Calculated properties

According to SCAN, trigonal Mo4S5SeTe2 (P3m1, No. 156) has a theoretical energy band gap of 0.00 eV.
At the SCAN level, a 2D form of PbBi2Se4 (uniaxial strain of +3% in the sheet plane, transverse to the shortest primitive vector, no Poisson relaxation) shows a conduction-band effective mass of 0.12 m_e.
According to PET-OMat-S (machine-learned potential), ceria (CeO2) (Fm-3m, No. 225) (uniaxially strained by +2% along [110], zero transverse strain) has a ΔE vs. the undeformed cell of 4.220 meV/atom and a uniaxial stress σ (positive in tension) of 4.829 GPa.
According to RPBE, Ni6BSn2 (P-62m) (remark: doubtful: it includes the strain energy of another functional's geometry) has a formation energy of -0.10 eV/atom.
At the LDA level, trigonal BaCd2P2 (P-3m1, No. 164) (+1.6% biaxial strain parallel to (0001), zero out-of-plane strain) shows a harmonic mean of the directional hole effective masses of 0.142 m_e, a ΔE vs. the undeformed cell of 5.556 meV/atom and a direction-averaged in-plane stress σip (positive for tension) of 2.354 GPa.
At the GGA-PBEsol level, rhombohedral ordered Ge0.5Si2.5N4 (R-3m, No. 166) (biaxial ε∥ = -3%, (0001) plane) shows a V/N of 8.1 A^3/atom.
According to LDA, wurtzite InSb (remark: without LO-TO splitting) has a top zone-centre optical mode of 180 cm^-1. In the lab, InSb (zincblende, F-43m) shows a highest zone-centre phonon of 179.6 cm⁻¹ (300 K, polarized micro-Raman).
According to WC, NiCu (Cmmm) has an average Fermi velocity of 3.236 10⁵ m/s.